Computed values

We ran r2SCAN+D3(BJ) on rock-salt LiCl (Fm-3m) (+2% biaxial strain in the (001) plane, other dimensions held) and found that its ΔE vs. the undeformed cell is 3.091 meV atom⁻¹ and its direction-averaged in-plane stress σip (positive for tension) is 1.613 GPa.
When ordered Ga0.5Al0.5As (P-4m2, tetragonal) (-4.5% biaxial strain in the (001) plane, other dimensions held) is calculated with GW (G0W0 from PBE), the calculated energy band gap is 1.54 eV.
We ran HSE06@PBE on Sr2AlSbO6 (Fm-3m) and found that its calculated energy band gap is 3.64 eV.
When monoclinic caesium hydrogen sulfate (-2.4% uniaxial strain along [100]) is calculated with DFT-PBEsol, the unit cell dimension a is 7.988 Å, the length of lattice vector b is 5.872 Å, the c is 10.98 Å, the crystal density is 3.404 g/cm³, the average nearest-neighbor distance is 1.566 Å and the minimum first-shell distance around H is 1.077 Å. In the lab, CsHSO4 (P21/c) shows a = 7.781, b = 8.147, c = 7.722 Å (single crystal, single-crystal X-ray diffraction, on the paper's own axes). In the lab, unstrained CsHSO4 (P21/c) shows a density of 3.352 g/cm³ (289 K).